Computed values

In the lab, TaAlO4 (C2/m) shows a volume of 11.73 Å³/atom (diffraction). At the DFT-PBEsol level, TaAlO4 (Cmmm) shows an atomic volume of 10.3 Å³/atom.